First-principles data

hexagonal diplatinum silicide (Pt2Si) (space group No. 194), on the lattice of Ni2Si by DFT-PBE → N(E) within ~0.2 eV of E_F 0.339 states/eV per atom
rhombohedral KNbO3 (space group R3m) by GW (G0W0@PBE) → calculated band gap E_g 3.5 eV
monoclinic B3SbP2 (space group No. 9) by PBE0@PBE → calculated band gap E_g 2.2 eV
rhombohedral BTO (space group No. 160), +1.6% biaxial strain in the (10-10) plane by CHGNet 0.3.0+D3(BJ) (machine-learned potential) (remark: without LO-TO splitting) → ω_max(Γ) 546 cm⁻¹; vs measured: unstrained BaTiO3 (R3m): highest zone-centre phonon = 522 cm⁻¹ (single crystal, Raman scattering)
W2HfS3Se3, 2D sheet, +1.5% biaxial strain in its plane by DFT (LDA) (remark: doubtful) → valence band maximum below the vacuum level 5.9 eV
monoclinic CoFe3B4 (space group No. 6), +2% uniaxial strain along [001] by DFT-PBE → mean atomic volume 8 Å³/atom
orthorhombic Ti2HfBa3O9 (space group No. 25), +0.8% biaxial strain in the (001) plane by LAK → electron band mass 0.98 m0
cubic diiridium phosphide (Ir2P) (space group No. 225) by DFT-PBEsol → N(E) within ~0.2 eV of E_F 0.312 states/eV per atom, Fermi-surface average of v_F 9.607 10⁵ m/s, Hill-averaged shear modulus G_H 104.5 GPa, Hill Young's modulus E_H 281.6 GPa, elastic stiffness coefficient c11 632.5 GPa, elastic stiffness coefficient c12 145.4 GPa
orthorhombic SnZnPAs (space group No. 24) by MACE-MPA-0 (machine-learned potential) (remark: without LO-TO splitting) → ω_max(Γ) 310 cm⁻¹
orthorhombic W2Nb (space group No. 69), +2.4% biaxial strain in the (001) plane by DFT-PBE → mean atomic volume 17 Å³/atom
rhombohedral Ti6ZrN7 (space group No. 166), at 5 GPa by DFT-PBE → unit-cell edge length a 3.024 Å, lattice constant c 51.88 Å, mass per unit volume 5.779 g cm⁻³, average distance from each atom to its closest neighbor 2.127 Å, min. N–1NN distance 2.110 Å, first-shell N bond distance (max.) 2.245 Å
trigonal Ge2Y2Te5 (space group No. 164) by DFT (LDA) → hole effective mass (harmonic mean over directions) 0.394 m0
tetragonal ordered Ta0.5Nb0.5Co3 (space group No. 123), +3% uniaxial strain along [001] by DFT-PBEsol → mean lateral strain ε_lat -0.905 %
cubic FeTiSr2O6 (space group No. 225), -1.5% uniaxial strain along [110] by DFT-PBEsol (remark: doubtful) → magnetization M 0.2 Bohr magnetons per atom
rhombohedral InGaAsSb (space group No. 160), +1.5% uniaxial strain along [0001] by revTPSS → E_strain 1.667 meV/atom, σ (uniaxial, tension positive) 1.386 GPa
trigonal Hg4Cd4Te7Se (space group No. 156), +1.6% biaxial strain in the (10-10) plane by DFT-PBEsol → mean atomic volume 34 Å³/atom